Calculated properties

PbSnHf2O6 in P4/mmm
functional: revPBE
volume per atom: 14.5 A^3/atom

fluorite-type PtSn2 in Fm-3m
functional: PW91
volume per atom: 23.5 A^3/atom
expt.: volume = 22.25 Å³/atom (diffraction)

WRe3O12 in Pmm2
functional: rev-vdW-DF2
volume per atom: 12.5 A^3/atom

LaGdCuO4 in I4mm
functional: MACE-MPA-0 (machine-learned potential)
volume per atom: 13.8 A^3/atom

antifluorite Na2S in Fm-3m, -0.8% biaxial strain in the (001) plane
functional: DFT-PBE
volume per atom: 23.3 A^3/atom
expt.: unstrained Na2S (Fm-3m): volume = 23.39 Å³/atom (diffraction)

MnSi in P63/mmc, initial structure: wurtzite
functional: SevenNet-l3i5 (machine-learned potential)
volume per atom: 16.5 A^3/atom
expt.: MnSi (P213): volume = 11.84 Å³/atom (diffraction)

BaCdAsF in P4/nmm
functional: DFT (LDA)
volume per atom: 21.7 A^3/atom

D022 VAl3
functional: DFT-PBEsol
volume per atom: 14.4 A^3/atom

MgScAlO4 in R3m
functional: MACE-MPA-0+D3(BJ) (machine-learned potential)
volume per atom: 11.4 A^3/atom

Ga2TeSe in P3m1
functional: DFT (LDA)
volume per atom: 26.0 A^3/atom

VSn3S4Se4 in P-3m1, uniaxial strain ε = -3% along [1-100]
functional: PBE+D3(BJ)
volume per atom: 22.2 A^3/atom

β-Bi2Pd
functional: DFT-PBEsol
volume per atom: 24.1 A^3/atom
expt.: volume = 24.46 Å³/atom (diffraction)

NaAgCl2 in P-3m1
functional: PET-MAD-S 1.6 (machine-learned potential)
volume per atom: 21.8 A^3/atom

BN in F-43m, uniaxial strain ε = -2.4% along [110]
functional: non-SCC DFTB (tight binding)
volume per atom: 6.2 A^3/atom
expt.: unstrained BN (F-43m): volume = 5.91 Å³/atom (diffraction)

NbW3Se8 in Pmm2
functional: GFN1-xTB (tight binding)
volume per atom: 18.5 A^3/atom

Na3CuI4 in R-3m
functional: r2SCAN+D3(BJ)-ATM
volume per atom: 29.9 A^3/atom

MgZnO2 in Pmn21
functional: PBEsol+U
volume per atom: 11.5 A^3/atom

Hg2ZnSeTe2 in Imm2
functional: Stillinger-Weber (force field)
volume per atom: 29.8 A^3/atom

Nb4AsP3 in Cm
functional: DFT (LDA)
volume per atom: 15.7 A^3/atom

Ge3Si in P-3m1, uniaxial strain ε = +0.8% along [0001]
functional: Tersoff (force field)
volume per atom: 22.1 A^3/atom

Sn3Sb2 in Pn-3m
functional: DFT-PBE
volume per atom: 37.7 A^3/atom

Ga4Te2SeS in P3m1
functional: PBE+D3(BJ)
volume per atom: 26.6 A^3/atom

PdNiGe2 in Pmn21, -0.8% (010) biaxial strain
functional: LAK
volume per atom: 15.5 A^3/atom

V5B2Si in I4/mcm, +0.8% (100) biaxial strain
functional: DFT (r2SCAN)
volume per atom: 11.2 A^3/atom
expt.: unstrained V5B2Si (I4/mcm): volume = 11.38 Å³/atom (diffraction)

Nb2WMoS8 in Pmm2, uniaxial strain ε = +2% along [100]
functional: GFN1-xTB (tight binding)
remark: doubtful: this method may have relaxed the cell to another structure than the given one
volume per atom: 17.0 A^3/atom

Hf2W2N5 in C2/m, +3% (001) biaxial strain
functional: PET-OMat-S (machine-learned potential)
volume per atom: 11.9 A^3/atom

Zr5TiN6 in Pmmm, -1% (001) biaxial strain
functional: DFT-PBEsol
volume per atom: 11.3 A^3/atom

Ti3NbSi2Ge2 in Pmmm
functional: PET-OMAD-S (machine-learned potential)
volume per atom: 15.2 A^3/atom

CdZnSSe in P3m1
functional: PET-OMat-S (machine-learned potential)
volume per atom: 24.9 A^3/atom

HfSnO4 in P4/mmm
functional: PET-OMat-S (machine-learned potential)
volume per atom: 11.1 A^3/atom

HgBe7S6Te2 in P3m1
functional: SevenNet-0 (machine-learned potential)
volume per atom: 17.7 A^3/atom

ZnAl2PbO6 in P-6m2
functional: DFT (r2SCAN)
volume per atom: 11.5 A^3/atom